DFT results

[r2SCAN0] Sr6ZrO8 (space group Fm-3m): calculated minimum direct band gap = 6.35 eV, theoretical density = 4.80 g cm⁻³, energy above the convex hull of competing phases = 19 meV atom⁻¹
[HSE] Cu2ZnGeTeSe3 (space group Cm): calculated minimum direct band gap = 0.66 eV, calculated Eg (with SOC) = 0.57 eV
[HSE] Ag2HgGeS4 (space group Pc): calculated minimum direct band gap = 1.56 eV, calculated Eg (with SOC) = 1.55 eV
[HSE] PbFCl-type neodymium oxide chloride (remark: 4f levels left out): calculated minimum direct band gap = 5.99 eV; vs experiment: NdOCl (P4/nmm): band gap 4.57 eV (nanostructure)
[HSE] Ba3OTe2 (space group P4/nmm): calculated minimum direct band gap = 2.47 eV, calculated Eg (with SOC) = 2.18 eV
[HSE] KLa5Se8 (space group I-4): calculated minimum direct band gap = 2.47 eV
[HSE] Ba6ZrO8 (space group Fm-3m): calculated minimum direct band gap = 4.00 eV
[r2SCANh] B2AsP (space group I-42d): calculated minimum direct band gap = 2.05 eV, calculated Eg (with SOC) = 1.82 eV, theoretical density = 4.22 g cm⁻³, energy above the convex hull of competing phases = 11 meV atom⁻¹
[r2SCANh] Y2FeCrO6 (space group P21/c): calculated minimum direct band gap = 2.95 eV, calculated Eg (with SOC) = 2.90 eV, theoretical density = 5.75 g cm⁻³, energy above the convex hull of competing phases = 3 meV atom⁻¹
[HSE] Cs2MgSnTe4 (space group I-42m): calculated minimum direct band gap = 2.20 eV, calculated Eg (with SOC) = 1.55 eV
[HSE] magnesium antimonate (space group Pbcn): calculated minimum direct band gap = 2.51 eV; vs experiment: MgSb2O6 (P42/mnm): optical gap 4.3 eV (powder, optical)
[HSE] BaAu2SiSe4 (space group I222): calculated minimum direct band gap = 1.54 eV, calculated Eg (with SOC) = 1.31 eV